DFT results

compound & space group & case & functional & remark & result & experimental value \\
\hline
MgAl2O4 spinel & Fd-3m & - & Boltzmann equation in r2SCAN & - & coherence fraction κC/(κP + κC) at room temperature from r2SCAN BTE calculations 3.38 %; κL anisotropy (max/min) at room temperature from the r²SCAN phonon BTE 1.00; lattice thermal conductivity along the least conductive direction at room temperature (BTE, r2SCAN) 35.76 W m⁻¹ K⁻¹; average frequency-normalised phonon linewidth at room temperature (Boltzmann transport, r2SCAN) 0.77 %; Tr(κL)/3 at room temperature from DFT (r2SCAN) and the Boltzmann transport equation 35.76 W m⁻¹ K⁻¹; mean phonon thermal conductivity κph at room temperature and 20 nm grain size calculated with the r2SCAN functional 10.2 W m⁻¹ K⁻¹ & thermal conductivity = 15.1 W/(m K) (spinel, ceramic) \\
MgCdS2 (magnesium cadmium sulfide) & No. 115 & - & Meep, on r2SCAN with the gap of HSE06 & - & efficiency of one zone of a flat lens at a wavelength of 633 nm 37 % & - \\
ScRh2Ga9 intermetallic & No. 87 & - & DFT-r2SCAN & - & calculated density 7.03 g/cm3; formation energy ΔEcp relative to the most competing phases 112 meV/atom; atomisation energy per atom 3.76 eV atom⁻¹; DOS at EF 0.43 per eV per atom & - \\
GaGeCN & P3m1 & - & DFT-r2SCAN & - & mean atomic volume 11.7 Å³/atom & - \\
La8Ac3TlPo12 & P-3m1 & - & DFT-r2SCAN & - & calculated density 8.19 g/cm3; formation energy ΔEcp relative to the most competing phases 71 meV/atom; atomisation energy per atom 4.33 eV atom⁻¹; DOS at EF 0.65 per eV per atom & - \\
CuIn2PS2 & No. 115 & temperature: 300 & Boltzmann equation in PET-MAD, on a structure that the potential relaxed and DFT didn't & - & isotropic average of the lattice thermal conductivity κl at room temperature from MLP-based BTE calculations 7.91 W m⁻¹ K⁻¹; largest principal value of the lattice thermal conductivity tensor at room temperature (machine learning interatomic potential, phonon BTE) 8.78 W m⁻¹ K⁻¹; LTC in the most thermally resistive direction at room temperature from the phonon Boltzmann equation with MLIP force constants 6.19 W m⁻¹ K⁻¹; κL anisotropy (max/min) at room temperature from the phonon BTE with an ML potential 1.42; average lattice thermal conductivity without isotope scattering at room temperature from the Boltzmann transport equation with a machine-learned interatomic potential 7.95 W m⁻¹ K⁻¹; mean relative phonon linewidth at room temperature (BTE, machine-learning potential) 1.79 % & - \\
Cs3WMoN5 (cesium tungsten molybdenum nitride) & No. 161 & (11-20)-oriented surface & DFT-r2SCAN & - & E_vac − EF 3.12 eV & - \\
SiBCP (10-10) & No. 156 & - & DFT-r2SCAN & may be polar & surface energy 1.82 J m⁻² & - \\
germanium(II) fluoride & No. 19 & - & HSE06+D3 & - & HSE06 maximum zone-center phonon frequency without the non-analytical term correction 577 1/cm; HSE06-calculated scattering efficiency S of the strongest Raman band above 50 cm⁻¹ 54.8 10⁻⁹ per cm and steradian; fraction of the total integrated Raman intensity in the strongest peak (HSE06) 22 %; sum of HSE06 scattering efficiencies of all Raman peaks above 50 cm⁻¹ excluding longitudinal optical phonons 250.7 10⁻⁹ per cm and steradian; dominant Raman peak frequency from the HSE06 hybrid functional 496 1/cm & - \\
La8Ti2Nb2W12O51 & No. 147 & - & DFT-r2SCAN & - & mean atomic volume 13.2 Å³/atom & - \\
CdSbP (104) & No. 92 & - & DFT-r2SCAN & - & surface energy 0.49 J m⁻² & - \\
ScNb3N3 & Pm-3m & spin-orbit: if heavy & linear response in r2SCAN & - & electron-phonon interaction constant λ 0.49 & - \\
Ti7N8 (titanium nitride) & No. 225 & spin-orbit: if heavy & isotropic Eliashberg theory in r2SCAN & - & isotropic Eliashberg Tc 3.7 K & - \\
CaSnN2 (calcium tin nitride) & No. 141 & - & DFT-HSE06 & - & calculated E_gap 2.26 eV & CaSnN2 (R-3m): band gap = 2.3 eV (UV-vis diffuse reflectance) \\
GeTe & P63mc & - & HSE06, on the structure from r2SCAN+rVV10 & - & optical dielectric constant ε∞ calculated with HSE06 15.86 & GeTe (R3m): electronic permittivity = 36 (295 K) \\
Rb2In2TeS3 & No. 42 & - & r2SCAN+rVV10 & - & formation energy -1.06 eV atom⁻¹ & - \\
γ-glycine (C2H5O2N) & P31 & - & DFT-HSE06 & - & calculated E_gap 6.87 eV & optical gap = 4.86 eV (UV-vis transmission) \\
Ta3Nb3O10F8 & No. 8 & - & DFT-r2SCAN & - & mean atomic volume 15.5 Å³/atom & - \\
Ba2NiTeO6 & No. 12 & - & r2SCAN+U & - & calculated minimum direct band gap 3.31 eV & - \\
NaZrSb & P4/nmm & - & DFT-r2SCAN & - & mean atomic volume 27.4 Å³/atom & - \\
Ti3CN2 & No. 71 & - & DFT-r2SCAN & - & r2SCAN resistivity of a square wire of width 8 nm at room temperature 18.9 micro-ohm cm & - \\
Cu2TaNbO6 (copper tantalum niobium oxide) & No. 5 & - & r2SCAN+U with the gap of HSE06, with independent particles & - & k (film, λ = 193 nm) 1.12; optical constant n of the film at a wavelength of 193 nm 2.18 & - \\
TlCu3S2 & P21/c & - & DFT-r2SCAN & - & rigidity modulus 15 GPa; Young's modulus E 41 GPa & - \\
BaIn4Se7 & Pc & - & HSEsol & - & formation energy -0.94 eV atom⁻¹ & - \\
Al3B8 (aluminum boride) & No. 69 & - & DFT-PBEsol & - & mean atomic volume 8.8 Å³/atom & - \\
Mn5Fe2H13 & R3 & - & DFT-r2SCAN & - & formation energy -0.05 eV atom⁻¹ & - \\
NiW2O6 (nickel tungsten oxide) & No. 136 & - & r2SCAN+U & - & formation energy -1.96 eV atom⁻¹ & - \\
SrCaTa3NbSi8O28 & No. 1 & - & DD-RSH-CAM with spin-orbit coupling & - & calculated E_gap 7.67 eV & - \\
Tl2PbBi2 intermetallic & No. 107 & (001)-oriented surface & r2SCAN+rVV10 & - & surface energy 0.34 J m⁻² & - \\
Sr7Mn4O13 & P21/c & - & r2SCAN+U & - & mean atomic volume 14.1 Å³/atom & - \\
L11 PtAg & - & - & DFT-r2SCAN & - & rigidity modulus 59 GPa; Young's modulus E 159 GPa & - \\
MgSi10C10 (11-20) & No. 160 & - & DFT-r2SCAN & - & ionisation energy 5.14 eV & - \\